Crystal & Symmetry & System & Functional & Result & measured \\
\hline
MoW2S9 & Cmmm & at 1 GPa & DFT-PBE & average volume per atom 27.8 Å³/atom & - \\
Cu$_{3}$In & #221 & - & DFT-PBE & C$_{44}$ 58.33 GPa; Poisson's ratio (Hill) 0.355; longitudinal acoustic velocity (polycrystalline average) 4.222 km/s; transverse elastic wave velocity in the polycrystal 2.002 km/s; Debye characteristic temperature from elastic data 275.3 K & - \\
K$_{2}$MgNiF$_{6}$ & #225 & 5 GPa & AM05 & maximum spin magnetic moment on a single atom 1.681 μB & - \\
Mg3Cd5O8 & Pm & - & DFT-PBE & electron effective mass m* 0.17 m0 & - \\
Ti$_{5}$C$_{2}$N$_{3}$ & #166 & +2% (0001) biaxial strain & DFT-PBEsol & cell parameter a 3.058 Å; cell length c 36.34 Å; crystal density 5.170 g/cm3; mean nearest-neighbour distance 2.128 Å; distance from titanium to the closest atom in its first coordination shell 2.122 Å; longest Ti–neighbour distance in the first coordination sphere 2.166 Å & - \\
antiperovskite Sc3AlC & Pm-3m & - & rSCAN & ΔE$_{f}$ -0.73 eV atom⁻¹ & - \\
Zn2SeTe & Pmn21 & - & DFT-PBEsol & ΔE$_{f}$ -0.51 eV atom⁻¹ & - \\
MgAu$_{3}$ & #221 & - & AM05 & ΔE$_{f}$ -0.39 eV atom⁻¹ & - \\
tetragonal GeO$_{2}$ & - & - & DFT-PBEsol & average volume per atom 9.4 Å³/atom & volume 9.23 Å³/atom (diffraction) \\
Hf2CN & Cm & - & DFT-PBE & average volume per atom 12.1 Å³/atom & - \\
WTaTe$_{4}$ & #187 & +3% (0001) biaxial strain & rev-vdW-DF2 & average volume per atom 27.3 Å³/atom & - \\
Al$_{4}$AsP$_{3}$ & #215 & +0.75% (111) biaxial strain & GLLB-SC & calculated bandgap 2.28 eV & - \\
GeSi$_{2}$N$_{4}$ & #9 & - & DFT-PBEsol & average volume per atom 10.2 Å³/atom & - \\
Cd$_{6}$S$_{5}$Te & #156 & - & MACE-MPA-0 (machine-learned potential) & average volume per atom 27.9 Å³/atom & - \\
Sn$_{2}$CGe & #156 & [0001] axis strained by +2%, remaining dimensions unchanged & DFT-PBE & electronic DOS in a window of about ±0.2 eV centered on the Fermi energy 0.266 states/eV per atom; Fermi-surface average of v$_{F}$ 3.930 10⁵ m/s; energy relative to the unstrained structure 4.131 meV/atom; applied uniaxial stress (σ > 0 for tension) 2.785 GPa & - \\
wurtzite ZnO & - & -2.4% (0001) biaxial strain & DFT-PBE & average volume per atom 11.9 Å³/atom & unstrained ZnO (P63mc): volume 11.90 Å³/atom (293 K, diffraction) \\